Computed values

Ta3C2S2 in P-3m1 / r2SCAN meta-GGA / crystallographic density Dx: 10.20 g/cc / energy relative to competing phases: 59 meV/atom / cohesive energy (E_coh): 7.33 eV atom⁻¹ / D(EF): 0.50 per eV per atom
orthorhombic Be2C6N6Os in Immm, no. 71 / DFT (PBEsol) / static εr: 4.4
TlBiTe2 in I41/amd / r2SCAN+rVV10 / ΔHf: -0.27 eV atom⁻¹
LiZnIn in P63/mmc / r2SCAN, for the best-conducting or the mean polarisation / lowest plasmon energy (best-conducting or mean polarization): 11.60 eV
SnWO4 in C2/c / r2SCAN+rVV10 / crystallographic density Dx: 7.10 g/cc / energy relative to competing phases: 87 meV/atom / cohesive energy (E_coh): 5.86 eV atom⁻¹
half-Heusler NiSnTi / an independent-particle absorption spectrum (r2SCAN, shifted to HSE06's gap) / electronic contribution to the relative permittivity at the independent-particle level: 20.55 / independent-particle birefringence Δn in the long-wavelength limit: 0.000 / independent-particle refractive index in the long-wavelength limit: 4.53 / spread in the absorption edge across light polarizations: 0.00 eV / calculated offset of the absorption edge above Eg: 0.99 eV
tetragonal Ir2PSiSr in I4mm, no. 107 / PBEsol with the coupling to phonons / Sommerfeld constant γ: 4.39 mJ/(mol K²)
orthorhombic B2PrRu2 in Fddd, no. 70 / PBEsol, at 300 K with vibrations / V(300 K) from PBEsol including phonons: 14.75 Å³ per atom
(HF)4(ClF) in Cm / r2SCAN+D4, harmonic / softest optical mode frequency at the Γ point (r2SCAN, negative for an unstable mode): 51 cm^-1 / highest optical phonon frequency at the Gamma point calculated with r2SCAN without LO/TO splitting: 3311 cm^-1 / r2SCAN frequency of the softest cell-doubling mode (imaginary shown as negative): 11 cm^-1 / frequency of the most unstable phonon mode from r2SCAN (negative, or 0 if all modes are stable): 0 cm^-1 / upper limit of the r2SCAN phonon spectrum: 3355 cm^-1 / mean phonon wavenumber at the r²SCAN level: 757 cm^-1
KNO3 in R3m / the Bethe-Salpeter equation (on r2SCAN's bands) / exciton singlet–triplet splitting: 414.4 meV / lowest singlet exciton binding energy from the Bethe–Salpeter equation: 4.483 eV / E(first bright exciton) − E(S1): 3316 meV
tetragonal BaMg2Si2 in I4/mmm, no. 139 / r2SCAN meta-GGA / ρph(300 K) along the best-conducting direction (r2SCAN): 59.71 μΩ-cm / resistivity anisotropy ρ_max/ρ_min (r2SCAN): 1.34 / phonon-limited electrical resistivity at 77 K from the Ziman formula: 8.98 μΩ-cm / r2SCAN relative temperature coefficient of the electron-phonon resistivity, d(ln ρ)/dT, at room temperature: 0.373 % per K / r2SCAN Drude scattering time τ at room temperature: 19.6 fs / r2SCAN plasma frequency: 1.96 eV
hexagonal AlLa2Mg3 in P63/mmc, no. 194 / r2SCAN meta-GGA / atomic volume: 26.5 Å³ per atom
LiAlSe2 in I-42d / HSE06 hybrid DFT / calculated min. direct gap: 4.00 eV / crystallographic density Dx: 3.41 g/cc / energy relative to competing phases: -91 meV/atom; vs measured: LiAlSe2 (Pna21): band gap 3.6 eV (powder, optical band gap)
Na4Te3 in R-3m / r2SCAN+rVV10 / atomic volume: 32.0 Å³ per atom
TlSe-type InS2Tl in I4/mcm, no. 140 / r2SCAN+rVV10 / atomic volume: 25.3 Å³ per atom; vs measured: InS2Tl (P63/mmc): volume 23.43 Å³/atom (diffraction)
tetragonal CaGa2Li2 in I4/mmm, no. 139, wavelength: 633, thickness: 10 / PBE, from the optical spectrum / plasma frequency ωp of the free electrons: 5.37 eV
orthorhombic CsLiO in Pnma, no. 62 / r2SCAN meta-GGA / crystallographic density Dx: 4.44 g/cc / energy relative to competing phases: 45 meV/atom / cohesive energy (E_coh): 3.20 eV atom⁻¹
orthorhombic N3Na in Pmmn, no. 59 / the Bethe-Salpeter equation (on r2SCAN's bands) / lowest singlet exciton binding energy from the Bethe–Salpeter equation: 3.752 eV / E(first bright exciton) − E(S1): 2132 meV / total oscillator strength of the first bright excitonic transition: 0.11 per nm³ / lowest bright exciton oscillator strength for optimally polarised light: 0.3 per nm³ / exciton singlet–triplet splitting: 1060.0 meV
CaGeMgO4 olivine / r2SCAN, of the electrons alone, at long wavelengths / Δn: 0.040 / n: 1.727
ScH in P4/nmm / vdW-DF3-opt2 / total magnetic moment per atom: 0.00 μ_B/atom
rhombohedral CuO3V in R3c, no. 161 / HSE06 hybrid DFT / calculated band-gap energy: 1.37 eV
tetragonal Ru2Si2Th in I4/mmm, no. 139 / r2SCAN meta-GGA / ρph(300 K) along the best-conducting direction (r2SCAN): 10.33 μΩ-cm / resistivity anisotropy ρ_max/ρ_min (r2SCAN): 2.7 / phonon contribution to the resistivity at 77 K (Ziman formula, r2SCAN meta-GGA): 2.80 μΩ-cm / r2SCAN relative temperature coefficient of the electron-phonon resistivity, d(ln ρ)/dT, at room temperature: 0.373 % per K / Drude relaxation time at room temperature: 13.6 fs / r2SCAN plasma frequency: 4.49 eV
CsSnIBr2 in Pmc21 / r2SCAN meta-GGA / crystallographic density Dx: 4.21 g/cc / energy relative to competing phases: 2 meV/atom / cohesive energy (E_coh): 2.83 eV atom⁻¹
tetragonal NiSi2YbZn in I-4m2, no. 119 / phonons alone in r2SCAN, at 300 K / electron λ_mfp (300 K, r2SCAN): 13.3 nm
orthorhombic LuS3Y in Pnma, no. 62 / an independent-particle absorption spectrum (r2SCAN, shifted to HSE06's gap) / electronic contribution to the relative permittivity at the independent-particle level: 7.02 / independent-particle birefringence Δn in the long-wavelength limit: 0.033 / independent-particle refractive index in the long-wavelength limit: 2.65 / spread in the absorption edge across light polarizations: 0.53 eV / calculated offset of the absorption edge above Eg: 0.63 eV
orthorhombic AsGa3Sb2 in Cmc21, no. 36 / r2SCAN+rVV10 / atomic volume: 26.4 Å³ per atom
orthorhombic BeO6P2 in C2221, no. 20 / a learned potential, on a structure that the potential relaxed and DFT didn't / V_MLIP (MLIP-relaxed geometry, not DFT-relaxed): 13.57 Å³ per atom / MLFF formation energy E_form of the MLFF-optimised structure without DFT re-optimisation: -2.632 eV atom⁻¹ / MLP-predicted formation energy with respect to competing phases for a structure relaxed by the MLP only, without DFT: 16 meV/atom; vs measured: BeO6P2 (P21/c): volume 11.51 Å³/atom (diffraction)
monoclinic As11P3Sr3 in P21, no. 4 / r2SCAN+rVV10 / static εr: 16.7
monoclinic Ca2GaMgN3 in Cm, no. 8, gap: HSE06, wavelength: 589, thickness: 500 / r2SCAN with independent particles and HSE06's gap, at long wavelengths / independent-particle refractive index in the long-wavelength limit: 2.31 / independent-particle birefringence Δn in the long-wavelength limit: 0.085
orthorhombic Ga2RhY in Cmcm, no. 63 / r2SCAN meta-GGA / total magnetic moment per atom: 0.00 μ_B/atom
cubic LiSbSn in F-43m, no. 216 / r2SCAN meta-GGA / atomic volume: 24.1 Å³ per atom
LiNi2Be in Fm-3m / r2SCAN meta-GGA / ΔHf: -0.14 eV atom⁻¹